Task: estimate the r²SCAN+U result for CoWO4·H2O [P-1, triclinic].
Answer: largest atomic moment 2.61 μB, magnetisation 0.00 T and lead of parallel spins over the best other order -1 meV per magnetic atom

Task: estimate the r²SCAN+rVV10 result for Cs2TlCuF6 [Cmmm].
Answer: largest atomic moment 0.74 μB, magnetisation 0.00 T and lead of parallel spins over the best other order -4.8 meV per magnetic atom

Task: estimate the DFT (r2SCAN) result for Fe3As [P6_3/mmc, hexagonal].
Answer: largest atomic moment 2.78 μB, magnetisation 1.88 T, size of the spin polarisation at Fermi level 36 % and lead of parallel spins over the best other order 58 meV per magnetic atom

Task: estimate the DFT (r2SCAN) result for LiPr2IrO6 [P21/c] (remark: 4f moments left out; the magnetic order is undecided).
Answer: largest atomic moment 0.83 μB, magnetisation 0.19 T and lead of parallel spins over the best other order -4 meV per magnetic atom

Q: What does DFT (r2SCAN) give for Eu2ZnH4Br2 [C2/c]?
A: The largest atomic moment is 6.74 μB, the magnetisation is 1.02 T and the lead of parallel spins over the best other order is 1 meV per magnetic atom.

Task: estimate the r²SCAN+U result for Li4Cr3O8 [C2].
Answer: largest atomic moment 1.71 μB, magnetisation 0.53 T and lead of parallel spins over the best other order 2 meV per magnetic atom

Task: estimate the DFT (r2SCAN) result for PdNiMn2As2 [P4/nmm, tetragonal].
Answer: largest atomic moment 4.08 μB, magnetisation 1.03 T, size of the spin polarisation at Fermi level 77 % and lead of parallel spins over the best other order 15 meV per magnetic atom

Task: estimate the DFT-PBE result for Co3Fe6Ti [Cmmm, orthorhombic].
Answer: largest atomic moment 2.63 μB, magnetisation 1.83 T, size of the spin polarisation at Fermi level 20 % and lead of parallel spins over the best other order 89 meV per magnetic atom

Task: estimate the DFT (r2SCAN) result for Pd4Cu2LaO8 [I4/mmm, tetragonal] (remark: the magnetic order is undecided).
Answer: largest atomic moment 0.36 μB, magnetisation 0.05 T, size of the spin polarisation at Fermi level 100 % and lead of parallel spins over the best other order 3 meV per magnetic atom

Q: What does r²SCAN+U+rVV10 give for PdFeCl6 [C2, monoclinic] (remark: the magnetic order is undecided)?
A: The largest atomic moment is 3.81 μB, the magnetisation is 0.21 T and the lead of parallel spins over the best other order is 0.3 meV per magnetic atom.

Q: What does r²SCAN+U+rVV10 give for BeCrF4 [C2/c] (remark: the magnetic order is undecided)?
A: The largest atomic moment is 3.06 μB, the magnetisation is 0.62 T and the lead of parallel spins over the best other order is 0.0 meV per magnetic atom.

Task: estimate the r²SCAN+U result for Rb2NiPdF6 [Fm-3m].
Answer: largest atomic moment 1.69 μB and magnetisation 0.00 T

Task: estimate the DFT (r2SCAN) result for Sc4CoC2O [Pmma].
Answer: largest atomic moment 1.70 μB and size of the spin polarisation at Fermi level 28 %

Task: estimate the DFT (r2SCAN) result for Fe3Co4Ge [Im-3m].
Answer: largest atomic moment 3.12 μB, magnetisation 1.97 T, size of the spin polarisation at Fermi level 14 % and lead of parallel spins over the best other order 194 meV per magnetic atom

Task: estimate the DFT (r2SCAN) result for MnNaH3 [R-3m, rhombohedral].
Answer: largest atomic moment 3.37 μB, magnetisation 0.00 T, size of the spin polarisation at Fermi level 0.0 % and lead of parallel spins over the best other order -20 meV per magnetic atom

Task: estimate the r²SCAN+U result for InCoBa2O5 [Imma, orthorhombic].
Answer: largest atomic moment 2.70 μB, magnetisation 0.00 T and lead of parallel spins over the best other order -170 meV per magnetic atom

Task: estimate the DFT (r2SCAN) result for TiRbH4 [P4/mmm, tetragonal].
Answer: largest atomic moment 0.60 μB, magnetisation 0.00 T and lead of parallel spins over the best other order -48 meV per magnetic atom

Q: What does r²SCAN+U give for Cr4K3F12 [P1, triclinic]?
A: The largest atomic moment is 3.07 μB, the magnetisation is 0.64 T and the lead of parallel spins over the best other order is 14 meV per magnetic atom.

Q: What does DFT (r2SCAN) give for PdRh5Sc2B2 [P4/mmm, tetragonal]?
A: The largest atomic moment is 0.19 μB, the magnetisation is 0.05 T, the size of the spin polarisation at Fermi level is 40 % and the lead of parallel spins over the best other order is 1 meV per magnetic atom.

Task: estimate the DFT-PBE result for GdCuZn [Pnma].
Answer: largest atomic moment 6.98 μB, magnetisation 0.00 T, size of the spin polarisation at Fermi level 0.0 % and lead of parallel spins over the best other order -11 meV per magnetic atom

Experiment gives Mn2O3 (Pbca) an ordered moment of 3.3 μB (for Mn, 2 K, neutron powder diffraction).
Task: estimate the r²SCAN+U result for Mn2O3 [C2/m, monoclinic].
Answer: largest atomic moment 3.26 μB, magnetisation 0.00 T and lead of parallel spins over the best other order -36 meV per magnetic atom

Task: estimate the r²SCAN+U+rVV10 result for Fe2AgCl7 [C2/c, monoclinic].
Answer: largest atomic moment 3.98 μB, magnetisation 0.00 T and lead of parallel spins over the best other order -95 meV per magnetic atom

Task: estimate the r²SCAN+U+rVV10 result for RuCoI5 [C2/m, monoclinic] (remark: the magnetic order is undecided).
Answer: largest atomic moment 2.60 μB, magnetisation 0.10 T, size of the spin polarisation at Fermi level 100 % and lead of parallel spins over the best other order 3 meV per magnetic atom

Q: What does DFT (r2SCAN) give for FeMoO4 [I41md]?
A: The largest atomic moment is 3.62 μB, the magnetisation is 0.00 T, the size of the spin polarisation at Fermi level is 0.0 % and the lead of parallel spins over the best other order is -17 meV per magnetic atom.